DFT results

Formula	Symmetry	System	Functional	Remark	E_vac − EF [eV]	experiment
Ta2Cr	I4/mmm	(001) surface, 19.3 Å film	HISS	-	4.21	-
SrPdRuGe₂	I4̄m2	(100) face, t_film = 8.4 Å	PBEsol	-	3.97	-
MoGeO₂	R3̄m	(112̄0) face, t_film = 4.2 Å	vdW-DF2	-	4.17	-
Zr₅Ru₄Ni	P4/mmm	(110) face, t_film = 4.5 Å	r2SCAN	-	3.92	-
YScIrNi	F-43m	(110) surface, 9.2 Å film	PBEsol	-	3.49	-
MnAuAg	I4mm	(100) surface, 6.6 Å film	HSE06	doubtful	3.99	-
HfRh₂Al₅	I4/mmm	(100) face, t_film = 8.1 Å	PBEsol	-	4.58	-
La₃Zn₂	I4/mmm	(110) face, t_film = 7.9 Å	PBEsol	-	3.05	-
Pt2Cu	-	(0001) film, about 13 Å thick, with Au for the outermost Pt	HSE06	doubtful	4.91	-
TiRh₆Al₅	Cmmm	(010) face, t_film = 19.0 Å	HSE06	-	5.00	-
HfZrV2Se8	C2/m	sheet, 1 layer	r2SCAN+D3(BJ)	-	5.80	-
FeBi₂	I4/mcm	(101) face, t_film = 4.4 Å	PBEsol	-	3.88	-
monoclinic MoTe₂	-	2D sheet, layer number N = 1	mTASK	-	4.29	MoTe2 (1T' (monoclinic), P21/m): work function = 4.5 eV (film, UPS)
Mn3Co2	C2/m	(100) surface, 8.2 Å film	r2SCAN	doubtful	4.68	-
Sc6CN2	-	(100) film, about 14 Å thick (on the ordered crystal's own axes)	HSE06	-	2.49	-
NbWO₄	I4₁md	(110) face, t_film = 4.9 Å	r2SCAN+rVV10	-	4.90	-
ZrCd	P4/nmm	(110) surface, 8.7 Å film	HISS	-	3.64	-
TiRu₃RhAl₃	P4mm	(110) face, t_film = 10.6 Å	r2SCAN	-	4.66	-
Ru2CoNi	R-3m	(11-20) surface, 3.9 Å film	HSE06	doubtful	3.92	-
Sc2TiRu3Si3	Amm2	(010) surface, 17.4 Å film	PBEsol	-	3.87	-
ZrNiSi₂	Cmcm	(100) face, t_film = 9.2 Å	SG4	-	4.25	-
YScPd₄Sn₂	R3̄m	(112̄0) face, t_film = 11.6 Å	HSE06	-	3.70	-
CaCoSb₂	-	(101) surface slab, ~8 Å thick, indexed on the ordered crystal's axes, outermost Sb replaced by Sn	r2SCAN	-	3.89	-
ZrIn3	I4/mmm	(100) surface, 6.3 Å film	PBEsol	-	4.17	-
Hf₄FeSi	P4/mcc	(110) face, t_film = 9.0 Å	r2SCAN+rVV10	-	3.35	-
SrCu₂Si₂	I4/mmm	(100) face, t_film = 4.1 Å	PBEsol	-	3.51	-
IrPt3Sb8	R-3	(0001) surface, 3.7 Å film	PBEsol	-	4.54	-
D024 ZrPd₃	-	(101̄1) face, t_film = 9.7 Å	PBEsol	-	4.21	-
LaPtAs	-	(110) surface slab, ≈7-Å-thick layer, indices in the ordered crystal's lattice basis	PBEsol	-	3.61	-
MgCrF₆	P312	(112̄0) face, t_film = 7.2 Å	PBEsol	-	8.14	-
Ni6Ge2Si	P-62m	(10-10) surface, 11.1 Å film	PBEsol	-	4.95	-
YGa₃Al₂	P3̄m1	(101̄0) face, t_film = 7.8 Å	r2SCAN	-	4.36	-